{"compound": "Ga4SnS7", "space_group": "Pc", "method": "HSE06, corrected for spin-orbit coupling", "ΔHf [eV/atom]": -0.7}
{"compound": "cubic cesium silver indium chloride", "method": "vdW-DF-cx", "V/N [Å3/atom]": 28, "experiment": "volume = 28.68 Å³/atom (213 K, diffraction)"}